Computed values

GaB$_5$N$_6$ (space group P$\bar{6}$2m, #189), -2.4% biaxial strain in the (11-20) plane
functional: r2SCAN+D3(BJ)
lattice parameter a: 4.460 angstrom
c lattice constant: 6.296 angstrom
crystal density: 3.133 g cm⁻³
mean nearest-neighbour distance: 1.468 angstrom
distance from gallium to the closest atom in its first coordination shell: 1.743 angstrom
maximum first-shell bond length around gallium: 1.745 angstrom

BaCaFe$_2$O$_6$ (space group P4/mmm, #123), no spin
functional: DFT (PBEsol)
lattice parameter a: 3.849 angstrom
crystal density: 5.947 g cm⁻³
mean nearest-neighbour distance: 2.016 angstrom

ordered In$_{1.5}$Ga$_{0.5}$O$_3$ (space group R3, #146), -0.8% biaxial strain in the (0001) plane
functional: DFT (PBEsol)
lattice parameter a: 5.337 angstrom
c lattice constant: 14.30 angstrom
crystal density: 7.203 g cm⁻³
mean nearest-neighbour distance: 2.040 angstrom
distance from oxygen to the closest atom in its first coordination shell: 1.965 angstrom
maximum first-shell bond length around oxygen: 2.264 angstrom

CoAg$_2$Al (space group P3m1, #156), at 10 GPa
functional: DFT (PBEsol)
lattice parameter a: 2.742 angstrom
c lattice constant: 8.403 angstrom
crystal density: 9.157 g cm⁻³
mean nearest-neighbour distance: 2.514 angstrom

cesium auride (CsAu) (space group Pm$\bar{3}$m, #221), -2.25% uniaxial strain along [111]
functional: DFT-LDA
lattice parameter a: 4.039 angstrom
crystal density: 8.316 g cm⁻³
mean nearest-neighbour distance: 3.434 angstrom
distance from gold to the closest atom in its first coordination shell: 3.434 angstrom
maximum first-shell bond length around gold: 3.519 angstrom
avg. transverse strain ε$_T$: 0.489 %
observed: unstrained CsAu (CsCl type, Pm-3m): density 7.065 g/cm³; unstrained CsAu (Pm-3m): a = 4.258 Å (293 K, diffraction)

AgCd$_2$GaS$_4$ (space group Pmn2$_1$, #31)
functional: r2SCAN meta-GGA
lattice parameter a: 8.176 angstrom
lattice constant b: 6.928 angstrom
c lattice constant: 6.634 angstrom
crystal density: 4.689 g cm⁻³
mean nearest-neighbour distance: 2.380 angstrom
observed: a = 8.139, b = 6.939, c = 6.601 Å (293 K, diffraction, on the paper's own axes), density 4.726 g/cm³ (orthorhombic, X-ray density)

wurtzite copper(I) iodide, +0.8% uniaxial strain along [0001]
functional: DFT (PBE)
lattice parameter a: 4.279 angstrom
c lattice constant: 7.115 angstrom
crystal density: 5.606 g cm⁻³
mean nearest-neighbour distance: 2.636 angstrom
distance from iodine to the closest atom in its first coordination shell: 2.636 angstrom
maximum first-shell bond length around iodine: 2.638 angstrom
observed: unstrained CuI (marshite, cubic, F-43m): density 5.68 g/cm³ (specific gravity); unstrained CuI (wurtzite, P63mc): a = 4.31 Å (298 K)

PdNiGeSi (space group P2$_1$/m, #11), +3% biaxial strain in the (001) plane
functional: DFT (PBE)
lattice parameter a: 5.652 angstrom
lattice constant b: 3.553 angstrom
c lattice constant: 5.903 angstrom
crystal density: 7.447 g cm⁻³
mean nearest-neighbour distance: 2.402 angstrom
distance from palladium to the closest atom in its first coordination shell: 2.474 angstrom

ScGaO$_3$ (space group R3c, #161), -1% biaxial strain in the (0001) plane
functional: DFT (PBE)
lattice parameter a: 5.177 angstrom
c lattice constant: 14.08 angstrom
crystal density: 4.960 g cm⁻³
mean nearest-neighbour distance: 1.970 angstrom
distance from scandium to the closest atom in its first coordination shell: 2.068 angstrom
maximum first-shell bond length around scandium: 2.180 angstrom

MgBi$_2$O$_5$ (space group Cmcm, #63)
functional: DFT (PBEsol)
lattice parameter a: 4.263 angstrom
lattice constant b: 10.74 angstrom
c lattice constant: 10.84 angstrom
crystal density: 6.994 g cm⁻³
mean nearest-neighbour distance: 2.131 angstrom
distance from oxygen to the closest atom in its first coordination shell: 2.039 angstrom

Nb4AlN5 (space group C2/m), -3% biaxial strain in the (100) plane
functional: r2SCAN meta-GGA
lattice parameter a: 10.63 angstrom
lattice constant b: 2.968 angstrom
c lattice constant: 7.265 angstrom
crystal density: 7.721 g cm⁻³
mean nearest-neighbour distance: 2.080 angstrom
distance from aluminum to the closest atom in its first coordination shell: 1.968 angstrom

BaBeTe$_2$ (space group P3m1, #156)
functional: DFT (PBEsol)
lattice parameter a: 4.370 angstrom
c lattice constant: 8.489 angstrom
crystal density: 4.749 g cm⁻³
mean nearest-neighbour distance: 2.663 angstrom

ordered Sn$_{0.375}$Ge$_{0.375}$Si$_{0.25}$ (space group P3m1, #156)
functional: DFT (PBE)
lattice parameter a: 4.222 angstrom
c lattice constant: 14.14 angstrom
crystal density: 4.793 g cm⁻³
mean nearest-neighbour distance: 2.560 angstrom
distance from tin to the closest atom in its first coordination shell: 2.627 angstrom
maximum first-shell bond length around tin: 2.832 angstrom

rubidium silver bismuth chloride (Rb$_2$AgBiCl$_6$) (space group P4/mmm, #123), at 8 GPa
functional: DFT (PBE)
lattice parameter a: 5.122 angstrom
c lattice constant: 10.21 angstrom
crystal density: 4.345 g cm⁻³
mean nearest-neighbour distance: 2.695 angstrom
distance from chlorine to the closest atom in its first coordination shell: 2.529 angstrom
maximum first-shell bond length around chlorine: 2.561 angstrom

Ba$_2$InCrO$_5$ (space group Ima2, #46)
functional: PBE+U
lattice parameter a: 16.31 angstrom
lattice constant b: 6.132 angstrom
c lattice constant: 6.005 angstrom

NbVN$_2$ (space group P$\bar{6}$, #174), -3% biaxial strain in the (0001) plane
functional: DFT (PBEsol)
lattice parameter a: 4.761 angstrom
c lattice constant: 5.555 angstrom
crystal density: 7.852 g cm⁻³
mean nearest-neighbour distance: 2.080 angstrom
distance from niobium to the closest atom in its first coordination shell: 2.123 angstrom
maximum first-shell bond length around niobium: 2.168 angstrom

HfVO$_4$ (space group Cmmm, #65), +1.5% biaxial strain in the (001) plane
functional: DFT (PBEsol)
lattice parameter a: 6.625 angstrom
lattice constant b: 6.688 angstrom
c lattice constant: 3.044 angstrom
crystal density: 7.226 g cm⁻³
mean nearest-neighbour distance: 1.965 angstrom
distance from vanadium to the closest atom in its first coordination shell: 1.942 angstrom

HfMn2 (space group P63/mmc)
functional: DFT-LDA
lattice parameter a: 4.779 angstrom
c lattice constant: 7.948 angstrom
crystal density: 12.18 g cm⁻³
mean nearest-neighbour distance: 2.506 angstrom
observed: a = 4.995, c = 8.213 Å (MgZn2 type, X-ray powder diffraction)

vanadium monoselenide (VSe) (space group Cmcm, #63)
functional: DFT (PBEsol)
lattice parameter a: 3.778 angstrom
lattice constant b: 5.952 angstrom
c lattice constant: 5.937 angstrom
crystal density: 6.462 g cm⁻³
mean nearest-neighbour distance: 2.550 angstrom
distance from selenium to the closest atom in its first coordination shell: 2.550 angstrom

cubic Laves phase MgCu$_2$, -2.25% biaxial strain in the (111) plane
functional: DFT (PBEsol)
lattice parameter a: 6.877 angstrom
crystal density: 6.190 g cm⁻³
mean nearest-neighbour distance: 2.550 angstrom
distance from copper to the closest atom in its first coordination shell: 2.399 angstrom
maximum first-shell bond length around copper: 2.463 angstrom
out-of-plane strain normal to (111): 1.660 %
observed: unstrained MgCu2 (MgCu2 type (C15), Fd-3m): a = 7.04 Å; unstrained MgCu2 (Fd-3m): density 5.76 g/cm³ (single crystal, 298 K)

K$_4$CdP$_2$ (space group R$\bar{3}$m, #166), +3% uniaxial strain along [0001]
functional: DFT-LDA
lattice parameter a: 5.480 angstrom
c lattice constant: 27.27 angstrom
crystal density: 2.323 g cm⁻³
mean nearest-neighbour distance: 2.884 angstrom
distance from phosphorus to the closest atom in its first coordination shell: 2.388 angstrom
maximum first-shell bond length around phosphorus: 2.388 angstrom
observed: unstrained K4CdP2 (R-3m): a = 5.681 Å (single crystal, single-crystal X-ray diffraction)

HgTe (space group P3221)
functional: r2SCAN meta-GGA
remark: doubtful
lattice parameter a: 4.675 angstrom

TmFe2Co2C (space group Cmm2)
functional: DFT (PBE)
lattice parameter a: 4.974 angstrom
lattice constant b: 8.763 angstrom
c lattice constant: 6.668 angstrom

Pd2GeSi (space group P21), -0.8% biaxial strain in the (001) plane
functional: DFT (PBEsol)
lattice parameter a: 4.913 angstrom
lattice constant b: 4.668 angstrom
c lattice constant: 5.237 angstrom
crystal density: 8.718 g cm⁻³
mean nearest-neighbour distance: 2.472 angstrom
distance from germanium to the closest atom in its first coordination shell: 2.607 angstrom

Na$_2$NiO$_2$ (space group Immm, #71)
functional: DFT (PBEsol)
lattice parameter a: 2.831 angstrom
lattice constant b: 4.562 angstrom
c lattice constant: 9.401 angstrom
crystal density: 3.738 g cm⁻³
mean nearest-neighbour distance: 2.048 angstrom
distance from nickel to the closest atom in its first coordination shell: 1.873 angstrom

Ti$_2$CN (space group R$\bar{3}$m, #166)
functional: DFT (PBEsol)
lattice parameter a: 3.002 angstrom
c lattice constant: 14.74 angstrom
crystal density: 5.272 g cm⁻³
mean nearest-neighbour distance: 2.123 angstrom
distance from titanium to the closest atom in its first coordination shell: 2.121 angstrom
maximum first-shell bond length around titanium: 2.128 angstrom

Mg$_4$SnGeSi$_2$O$_{12}$ (space group P1, #1), -1% biaxial strain in the (100) plane
functional: DFT (PBEsol)
lattice parameter a: 5.477 angstrom
lattice constant b: 6.787 angstrom
c lattice constant: 6.881 angstrom
crystal density: 3.777 g cm⁻³
mean nearest-neighbour distance: 1.771 angstrom
distance from silicon to the closest atom in its first coordination shell: 1.626 angstrom

lithium hexachloroniobate (LiNbCl$_6$) (space group R$\bar{3}$, #148), -2.4% uniaxial strain along [0001]
functional: DFT (PBEsol)
lattice parameter a: 6.202 angstrom
c lattice constant: 16.34 angstrom
crystal density: 2.860 g cm⁻³
mean nearest-neighbour distance: 2.374 angstrom
distance from niobium to the closest atom in its first coordination shell: 2.350 angstrom
maximum first-shell bond length around niobium: 2.350 angstrom

Sn3Si7 (space group R3m), -1% biaxial strain in the (0001) plane
functional: DFT (PBEsol)
lattice parameter a: 4.036 angstrom
c lattice constant: 50.27 angstrom
crystal density: 3.882 g cm⁻³
mean nearest-neighbour distance: 2.407 angstrom
distance from silicon to the closest atom in its first coordination shell: 2.326 angstrom
maximum first-shell bond length around silicon: 2.595 angstrom

CsPbClBr$_2$ (space group P4/mmm, #123), at 2 GPa
functional: DFT (PBE)
lattice parameter a: 5.851 angstrom
c lattice constant: 5.552 angstrom
crystal density: 4.677 g cm⁻³
mean nearest-neighbour distance: 3.087 angstrom
distance from lead to the closest atom in its first coordination shell: 2.776 angstrom
maximum first-shell bond length around lead: 2.926 angstrom

W$_3$Mo$_3$B$_2$P$_2$ (space group Amm2, #38), +1% biaxial strain in the (001) plane
functional: DFT (PBEsol)
lattice parameter a: 3.102 angstrom
lattice constant b: 9.858 angstrom
c lattice constant: 8.374 angstrom
crystal density: 11.97 g cm⁻³
mean nearest-neighbour distance: 2.250 angstrom
distance from tungsten to the closest atom in its first coordination shell: 2.310 angstrom

MgSnO$_2$ (space group P4/nmm, #129)
functional: rev-vdW-DF2
lattice parameter a: 3.941 angstrom
c lattice constant: 8.968 angstrom
crystal density: 4.173 g cm⁻³
mean nearest-neighbour distance: 2.125 angstrom